First-principles data

## Ca4TeSeF4 (#65), +1% biaxial strain parallel to (001)
r²SCAN results
frequency of the lowest Γ-point optical mode (negative values denote imaginary frequencies): 69.74 1/cm

## GaZn3InSe6 (#160)
HSE06+D3(BJ) results
effective mass of electrons: 0.13 m0

## NbCo2Si2 (#139)
PET-OMat-S (machine-learned potential) results
E_f: -0.55 eV atom⁻¹

## Al5GaPAs5 (#156)
MS2 results
E_f: -0.57 eV atom⁻¹

## HgIn2Te2 (#11)
GGA-PBEsol results
a-axis length: 6.097 Å
unit-cell parameter b: 4.256 Å
c lattice constant: 11.52 Å
crystal density: 7.662 g cm⁻³
average distance from each atom to its closest neighbor: 2.980 Å
conventional unit cell angle β: 96.25 degrees

## Ti3C2Si (P63/mmc)
r²SCAN results
a-axis length: 3.066 Å
c lattice constant: 17.70 Å
crystal density: 4.511 g cm⁻³
average distance from each atom to its closest neighbor: 2.205 Å
measured: a = 3.068 Å, density 4.52 g/cm³ (theoretical density from lattice parameters)

## Cd2SrO3 (#164)
DD-r2SCANH results
computed lowest direct band-gap energy E_dir: 2.705 eV

## dibarium germanate (#139)
evGW0@r2SCAN results
computed lowest direct band-gap energy E_dir: 5.157 eV

## NiSc2InMg (#63)
HSE12s results
remark: doubtful: the cell and its end members may not have kept one structure
energy relative to the composition-weighted average of Mg2Sc2Ni and In2Sc2Ni in their I4/mmm forms: -88.13 meV atom⁻¹

## Hf2MgC (#166)
GGA-PBEsol results
bulk modulus B0: 101 GPa

## LaPtAlSi2 (I4mm)
GGA-PBEsol results
volume: 18.7 Å³ per atom

## ZnInZr2 (#123)
LDA results
computed band gap Eg: 0.00 eV

## NbTi5C6 (P-3m1)
HSE results
frequency of the lowest Γ-point optical mode (negative values denote imaginary frequencies): 111.8 1/cm

## L21 GaCo2Fe, +2.4% biaxial strain parallel to (001)
mBEEF results
net spin moment: 1.26 μB per atom
measured: unstrained GaCo2Fe (Fm-3m): saturation moment per atom 1.26 μB

## RhRbSe2 (#160), lattice parameters set to RbRhS2 values
rev-vdW-DF2 results
computed lowest direct band-gap energy E_dir: 0.974 eV

## HfLuSbO6 (#149)
SevenNet-0+D3(BJ) (machine-learned potential) results
E_f: -2.86 eV atom⁻¹